{"formula": "trigonal Se", "sg": "P3221", "xc": "HSE06", "high-frequency dielectric constant": 5.34, "measured": "electronic permittivity 13.3 (along c, 298 K, crystalline)"}
{"formula": "cubic NaBa4Sb3O12", "sg": "Im-3m", "case": "on the r2SCAN+rVV10 structure", "xc": "r²SCAN", "high-frequency dielectric constant": 3.98}
{"formula": "zincite (zinc oxide)", "xc": "r2SCAN+D3", "high-frequency dielectric constant": 4.35, "measured": "electronic permittivity 3.72"}
{"formula": "PbCuAsS3", "sg": "Pmn21", "xc": "r2SCANh", "high-frequency dielectric constant": 7.65}
{"formula": "rutile magnesium fluoride", "xc": "revPBE+D3", "high-frequency dielectric constant": 1.99, "measured": "electronic permittivity 1.91 (rutile)"}
{"formula": "sphalerite (zinc sulfide)", "xc": "PBEsol", "high-frequency dielectric constant": 6.09, "measured": "electronic permittivity 5.1 (cubic, 298 K)"}
{"formula": "rock-salt CsF", "sg": "Fm-3m", "xc": "r²SCAN", "high-frequency dielectric constant": 2.27, "measured": "electronic permittivity 2.17 (square of refractive index, labelled sodium D line)"}
{"formula": "wurtzite GaN", "sg": "P63mc", "case": "on the r2SCAN structure", "xc": "r2SCAN with independent particles and HSE06's gap", "high-frequency dielectric constant": 4.94, "measured": "electronic permittivity 5.5"}
{"formula": "cubic ZrTe3O8", "sg": "Ia-3", "xc": "r2SCANh", "high-frequency dielectric constant": 4.10}
{"formula": "monoclinic BaSm2Ti4O12", "sg": "Pm", "case": "on the r2SCAN+D4 structure", "xc": "r²SCAN", "high-frequency dielectric constant": 5.51}
{"formula": "orthorhombic lithium manganese phosphate", "sg": "Pnma", "xc": "PBE+D3", "remark": "D3 may have made this false", "high-frequency dielectric constant": 3.33}
{"formula": "monoclinic barium pentatitanate", "sg": "P2_1/c", "xc": "revPBE+D3", "high-frequency dielectric constant": 5.89}
{"formula": "rock-salt barium selenide", "sg": "Fm-3m", "xc": "r2SCAN+rVV10", "high-frequency dielectric constant": 4.83, "measured": "electronic permittivity 4.97 (rock-salt)"}
{"formula": "CdCl2-type nickel iodide", "case": "on the r2SCAN+U+rVV10 structure", "xc": "PBEsol", "remark": "on the structure from r²SCAN+U+rVV10", "high-frequency dielectric constant": 11.6}
{"formula": "monoclinic BaTe4O9", "sg": "C2/c", "xc": "LDA", "high-frequency dielectric constant": 4.80}
{"formula": "Ca2MgSi2O7", "sg": "P-421m", "xc": "revPBE", "high-frequency dielectric constant": 2.85}
{"formula": "monoclinic Sr2InNbO6", "sg": "P2_1/c", "xc": "LDA", "high-frequency dielectric constant": 4.73}
{"formula": "eulytine (bismuth orthosilicate)", "xc": "r2SCANh", "high-frequency dielectric constant": 3.75}
{"formula": "double perovskite Sr2YbNbO6", "xc": "B3LYP", "high-frequency dielectric constant": 4.05}
{"formula": "Ba2TiGe2O8", "sg": "Cmm2", "xc": "PBEsol", "high-frequency dielectric constant": 3.55}
{"formula": "sphalerite zinc selenide", "case": "on the r2SCAN+rVV10 structure", "xc": "r²SCAN", "high-frequency dielectric constant": 6.39, "measured": "electronic permittivity 6"}
{"formula": "zinc-blende cadmium telluride", "xc": "RPBE", "high-frequency dielectric constant": 8.81, "measured": "electronic permittivity 7.2 (optical dielectric constant)"}
{"formula": "aragonite calcium carbonate", "case": "on the r2SCAN structure", "xc": "r2SCAN with independent particles and G0W0's gap", "high-frequency dielectric constant": 2.58, "measured": "CaCO3 (R-3c): electronic permittivity 2.63 (in the basal plane, infrared reflectance)"}
{"formula": "chalcopyrite zinc germanium phosphide", "sg": "I-42d", "case": "on the r2SCAN structure", "xc": "r2SCAN with independent particles and G0W0's gap", "high-frequency dielectric constant": 9.84, "measured": "electronic permittivity 10.07 (chalcopyrite)"}
{"formula": "NaBrO3", "sg": "P213", "xc": "revPBE+D3", "high-frequency dielectric constant": 2.74}
{"formula": "cassiterite (tin dioxide)", "xc": "RPBE", "high-frequency dielectric constant": 4.96, "measured": "electronic permittivity 4 (rutile, directional average)"}
{"formula": "alpha-calcium fluoride", "xc": "HSEsol", "high-frequency dielectric constant": 2.15, "measured": "electronic permittivity 2.04"}
{"formula": "wolframite-type magnesium molybdate", "xc": "HSE06", "high-frequency dielectric constant": 4.17}
{"formula": "orthorhombic bismuth sulfide", "case": "on the r2SCAN+rVV10 structure", "xc": "PBEsol", "remark": "on the structure from r²SCAN+rVV10", "high-frequency dielectric constant": 14.0, "measured": "electronic permittivity 10.9 (orthorhombic)"}
{"formula": "chalcopyrite silver indium selenide", "sg": "I-42d", "case": "on the r2SCAN+rVV10 structure", "xc": "r2SCAN+rVV10 with independent particles and r2SCAN+rVV10's gap", "high-frequency dielectric constant": 8.90, "measured": "electronic permittivity 7.2 (298 K)"}
{"formula": "beta-gallium oxide", "sg": "C2/m", "xc": "HSE06+D3", "high-frequency dielectric constant": 3.57, "measured": "electronic permittivity 3.57 (β)"}
{"formula": "rhombohedral lithium molybdate", "sg": "R-3", "xc": "PBE+D3", "high-frequency dielectric constant": 2.89}